Calculated properties

[r2SCAN+rVV10] monoclinic ScCl₅ (space group P2/m): volume = 27.4 Å3/atom
[DFT-r2SCAN] cubic ZnCu₂Hf (space group Fm3̄m): volume = 14.3 Å3/atom
[r2SCAN+U] trigonal IrMnPbO₆ (space group P3̄1c): volume = 13.1 Å3/atom
[DFT-r2SCAN] tetragonal AuMoHf₂ (space group P4/mmm): volume = 18.7 Å3/atom
[r2SCAN+rVV10] monoclinic C₅H₄NBr₃ (space group C2/m): volume = 15.6 Å3/atom [experimental value: volume = 15.90 Å³/atom (133 K, diffraction)]
[r2SCAN+rVV10] monoclinic Cs₃GeS₃ (space group C2/m): volume = 34.5 Å3/atom
[DFT-r2SCAN] γ-MoCuO₄: volume = 12.7 Å3/atom [experimental value: volume = 12.68 Å³/atom (diffraction)]
[r2SCAN+rVV10] trigonal MoW₂Te₂Se₂S₂ (space group P3m1): volume = 21.9 Å3/atom
[DFT-r2SCAN] rhombohedral Rh₁₂YB₆ (space group R3̄m): volume = 12.5 Å3/atom
[DFT-r2SCAN] orthorhombic ordered Ba₀.₂Ca₀.₈ (space group Immm): volume = 48.1 Å3/atom
[DFT-r2SCAN] rhombohedral Ga₃RuY₂ (space group R3̄m): volume = 18.5 Å3/atom
[r2SCAN+rVV10] triclinic C₂₂H₁₂Cl₂N₂O (space group P1̄): volume = 10.9 Å3/atom